Formula  Symmetry  Theory  V/N [Å^3/atom]  measured
RaGaReN$_{4}$  I$\bar{4}$  r²SCAN  19.6  -
Na$_{2}$LiBr$_{3}$  P$\bar{3}$m1  r²SCAN  24.4  -
ZrNbSe  P4/nmm  r²SCAN  20.8  -
Ra$_{2}$IBrF$_{2}$  P2$_{1}$/m  r²SCAN  29.5  -
K$_{2}$NaGaH$_{6}$  Fm$\bar{3}$m  r²SCAN  13.1  -
arsenious sulfide (As$_{2}$S$_{3}$)  Pna2$_{1}$  r2SCAN+rVV10  25.0  As2S3 (P21/c): volume 23.38 Å³/atom (diffraction)
Rb$_{3}$TeO$_{4}$F  P$\bar{4}$3m  r²SCAN  22.8  -
scandium monoarsenide (ScAs)  P6$_{3}$/mmc  r²SCAN  20.9  ScAs (Fm-3m): volume 20.39 Å³/atom (diffraction)